Simulation summary

## W
PBE results
stiffness matrix element C44: 145.3 GPa
ν (Hill average): 0.290
polycrystalline longitudinal sound velocity: 5.159 km s⁻¹
polycrystalline transverse sound velocity: 2.807 km s⁻¹
elastic Debye temperature θD: 369.1 K
experimental value: C44 = 160.8 GPa (295 K, ultrasonic interferometry), Poisson's ratio = 0.28 (wire), longitudinal speed of sound = 5.18 km/s (ultrasonic), transverse speed of sound = 2.86 km/s (298 K), Debye temperature = 383 K (compiled low-temperature limit)

## Sn2GeSe6 [P-31m], +1.2% equibiaxial strain in (0001)
GW (G0W0 from PBE) results
calculated direct gap Eg,dir: 1.175 eV

## ordered Ga0.75Al0.25P0.75As0.25 [Cm], +3% equibiaxial strain in (001)
PBE results
calculated direct gap Eg,dir: 0.926 eV

## AuCu2Ag [P3m1], +2.4% equibiaxial strain in (10-10)
r²SCAN results
electronic density of states near the Fermi level (within about 0.2 eV): 0.281 states/eV per atom
mean magnitude of the group velocity on the Fermi surface: 11.76 10⁵ m/s

## BAl3N2P2 [Pm]
PBE results
lowest optical-branch frequency at the BZ center (negative for an imaginary mode): 147.6 cm-1

## Mo7TaN8 [P3m1]
PBE results
ρ: 9.787 g/cc
mean nearest-neighbour (NN) spacing: 2.167 Å
unit cell dimension a: 5.761 Å
c-axis length: 5.694 Å
mean distance d_avg of the 6 nearest atoms from the Ta site: 2.190 Å

## GaIn2LuO6 [P-6m2]
r²SCAN results
formation energy: -2.30 eV/atom

## MnLi2O3 [C2/m]
LDA results
remark: not the ground state; doubtful: it relaxed to a cell whose proportions differ from the given one's by over 8%
average volume per atom: 10.0 Å³ per atom
experimental value: MnLi2O3 (C2/c): volume = 8.30 Å³/atom (diffraction)

## Hg4Te3Se [P-43m]
LDA results
remark: doubtful: the k-mesh, or the interpolation on it, may be too coarse
polycrystalline longitudinal sound velocity: 2.832 km s⁻¹
polycrystalline transverse sound velocity: 1.213 km s⁻¹
elastic Debye temperature θD: 128.3 K

## GaCo2Tm6 [Immm]
PBE results
unit cell dimension a: 9.111 Å
unit-cell parameter b: 9.379 Å
c-axis length: 9.720 Å

## W2S3Te [Pmc21]
PBE+D3(BJ) results
formation energy: -0.70 eV/atom

## SnSi5Ge6 [P3m1], +3% biaxial strain in the (0001) plane
GFN1-xTB (tight binding) results
average volume per atom: 24.9 Å³ per atom

## SrCeO3 [P3m1], +1.6% biaxial strain in the (0001) plane
PBE results
remark: without LO-TO splitting
highest optical phonon frequency at Γ: 498 cm-1

## rocksalt MgS [Fm-3m]
GW (G0W0 from PBE) results
calculated direct gap Eg,dir: 5.275 eV

## ScSnSbSe4, atomically thin sheet
LDA (VWN) results
calculated direct gap Eg,dir: 0.845 eV

## SnGe2C3 [Cm]
PBEsol results
remark: doubtful
effective mass of electrons: 0.32 m₀